Nd2Mo4O15 (P-1): theory against experiment

Volume
- calculated, DFT (r2SCAN): 15.44 Å³/atom
- calculated, hybrid DFT (HSE06): 15.61 Å³/atom
- lab: 15.33 Å³/atom (293 K, diffraction)